First-principles data

At the HSE06@PBE level, SnSi2 (11-20) [P3m1, trigonal] (6.2 Å thick hydrogen-passivated film) shows a calculated VBM–CBM gap of 2.06 eV. According to WC, In2GaNAs2 [Imm2, orthorhombic] has a calculated VBM–CBM gap of 0.00 eV. According to PBEsol, PtPd3Ni2Si3 (010) [Amm2, orthorhombic] (21.2 Å slab) has a calculated VBM–CBM gap of 0.00 eV. When SiC (P63mc) is measured, the band gap is 3.25 eV (4H, 298 K). According to PBE, 4H-SiC [P63mc] has a calculated VBM–CBM gap of 2.24 eV. According to HSE06@PBE, a 2D sheet of SnSiS2Se2 has a calculated VBM–CBM gap of 0.79 eV. At the revPBE level, RuNiGe2 (001) [P2_1, monoclinic] (14.2 Å slab) shows a calculated VBM–CBM gap of 0.00 eV. According to LDA, CdI2-type MgI2 [P-3m1] has a calculated VBM–CBM gap of 3.28 eV. At the revTPSS level, Ag4WO4 (110) [I4/mmm, tetragonal] (9.9 Å slab) shows a calculated VBM–CBM gap of 1.06 eV. According to optB88-vdW, a 2D sheet of TiSnS2Se2 [Pm, monoclinic] (thickness of 2 layers) has a calculated VBM–CBM gap of 0.00 eV. According to PBE, ordered Ga0.4Al0.6 [C2/m, monoclinic] has a calculated VBM–CBM gap of 0.00 eV. At the r2SCAN+D3(BJ) level, a sheet of In3Ga3Se2Te4 [Cm] (2 layers) shows a calculated VBM–CBM gap of 1.32 eV. At the HSE06 level, ZrBeSi (11-20) [P6_3/mmc, hexagonal] (9.3 Å slab) shows a calculated VBM–CBM gap of 0.00 eV. At the vdW-DF-C09 level, SrCaGe [Pnma, orthorhombic] shows a calculated VBM–CBM gap of 0.43 eV. Experiment gives bulk KF (Fm-3m) an optical gap of 9.8 eV (lowest absorption peak). According to HSE06@PBE, rock salt KF (001) (8.1 Å slab) has a calculated VBM–CBM gap of 7.08 eV. Measurements on Sb2S3 (antimonite, Pnma) find a band gap of 1.7 eV. According to PBE+D3(BJ), Sb2S3 [R-3m, rhombohedral] has a calculated VBM–CBM gap of 0.20 eV. At the HSE03 level, In3NAs2 [Imm2, orthorhombic] shows a calculated VBM–CBM gap of 0.00 eV. At the LDA (VWN) level, a 2D sheet of ordered W0.5Mo0.5Te2 [Pm, monoclinic] (thickness of 2 layers) shows a calculated VBM–CBM gap of 0.00 eV. In experiments on bulk BPS4 (alloy, Ibam), the band gap is 3.3 eV (UV-vis-NIR spectroscopy). According to PW91, BPS4 (100) [I-4, tetragonal] (13.2 Å slab) has a calculated VBM–CBM gap of 2.15 eV. At the PBE level, BaSrHf6O12 [R3m, rhombohedral] shows a calculated VBM–CBM gap of 0.00 eV. As measured, bulk H2NiO2 (P-3m1) has a band gap of 3.5 eV (powder, UV-Vis diffuse reflectance edge). According to HSE03, a 2D sheet of theophrastite (H2NiO2) (layer number N = 1) has a calculated VBM–CBM gap of 2.74 eV. According to PBE, Heusler FeCo2Ge (110) [Fm-3m, cubic] (4.0 Å slab) has a calculated VBM–CBM gap of 0.00 eV. When TiO2 (TiO2 (B), C2/m) is measured, the band gap is 3.0 eV (n-type). At the HSE06 level, a (100) slab of TiO2(B) [C2/m, monoclinic] (17.3 Å slab) shows a calculated VBM–CBM gap of 4.48 eV. At the PBE0@PBE level, GaAlB2N4 (11-20) [P3m1, trigonal] (7.2 Å slab) shows a calculated VBM–CBM gap of 4.06 eV. According to r2SCAN, Nb2CN (10-10) [R-3m, rhombohedral] (4.5 Å slab) has a calculated VBM–CBM gap of 0.00 eV.